Simulation summary

When 3R-WS2 (+2.4% [1-100] uniaxial strain, lateral dimensions fixed) is calculated with DFT (LDA), the calculated energy gap is 0.95 eV. As measured, unstrained WS2 (3R, R3m) has an optical gap of 2.07 eV.

When WAlO4 [C2/m, No. 12] (applied [100]–[010] shear of +4.5%) is calculated with SCAN0, the calculated energy gap is 3.32 eV.

We ran SevenNet-0 (machine-learned potential) on Ga4PAs2Sb [I-4, No. 82] (remark: without LO-TO splitting) and found that its top zone-centre optical mode is 302 cm-1.

When BCl3 [P6_3/m, No. 176] is calculated with PBEsol+D3, the average volume per atom is 23.5 A^3/atom. Measurements on it find a volume of 26.21 Å³/atom (diffraction).

When BaMg2S3 [P-3m1, No. 164] is calculated with DFT-PBEsol, the harmonic mean of the directional hole effective masses is 0.429 m0, the isotropic shear modulus μ (Hill approximation) is 33.82 GPa, the VRH Young's modulus is 86.01 GPa, the C11 is 97.45 GPa and the C12 is 42.81 GPa.

We ran DFT-PBEsol on Al2In2NP2As [Pm, No. 6] and found that its isotropic shear modulus μ (Hill approximation) is 37.56 GPa, its VRH Young's modulus is 97.84 GPa, its highest phonon frequency at q = 0 for the cell used in the calculation is 669.3 cm-1, its enthalpy of mixing ΔH_mix from the Pm end members Al4NP2As and In4NP2As is -45.17 meV atom⁻¹, its VRH Poisson's ratio is 0.302 and its empirical-model Hv is 5.672 GPa.

When MgCdSSe [P3m1, No. 156] ((0001)-plane biaxial strain: +1%) is calculated with DFT (r2SCAN), the E(ε) − E(0) is 1.414 meV atom⁻¹ and the avg. in-plane stress (+ = tension) is 0.869 GPa.

We ran DD-RSH-CAM+SOC on YAsO3 [R3m, No. 160] and found that its calculated Eg^dir is 7.227 eV.

When KSrTi2O6 [P4/mmm, No. 123] is calculated with DFT-PBEsol (remark: without LO-TO splitting), the top zone-centre optical mode is 730 cm-1.

We ran hybrid DFT (HSE06) on Sr2OPo [P4/nmm] and found that its calculated energy gap is 2.64 eV.

We ran DFT (r2SCAN) on Mn2InGa [P4/mmm, No. 123] and found that its average volume per atom is 16.4 A^3/atom.

When MgScCuP2 [P3m1] is calculated with DFT-PBEsol, the softest optical mode frequency at q = 0 (negative if unstable) is 93.58 cm-1.

We ran DFT-PBEsol on InGa4N5 [I-4m2, No. 119] and found that its isotropic shear modulus μ (Hill approximation) is 90.23 GPa, its VRH Young's modulus is 231.1 GPa, its C11 is 325.9 GPa, its C12 is 59.12 GPa and its C13 is 140.2 GPa.

When Hf2SnS3Se3 [R3] is calculated with DFT (LDA), the bulk modulus B0 is 41 GPa.

When zinc-blende AlP [F-43m, No. 216] (+1% [110] uniaxial strain) is calculated with DD-r2SCANH, the calculated energy gap is 2.45 eV. Measurements on unstrained AlP (F-43m) find a band gap of 2.45 eV (300 K, indirect absorption edge).

We ran HSE06+D3(BJ) on VSnS3Te [P3m1] and found that its largest local spin magnetic moment μ_spin is 1.386 μ_B.